DFT results

1. Ca<sub>3</sub>SiO (space group Imma), -2% uniaxial deformation along [100]: HSEsol calculated electronic band gap 0.49 eV; vs lab value: unstrained Ca3SiO (Imma): band gap = 0.87 eV (powder, diffuse reflectance)
2. V2PdAsS4 (space group P312): r2SCAN ΔE<sub>f</sub> -0.76 eV per atom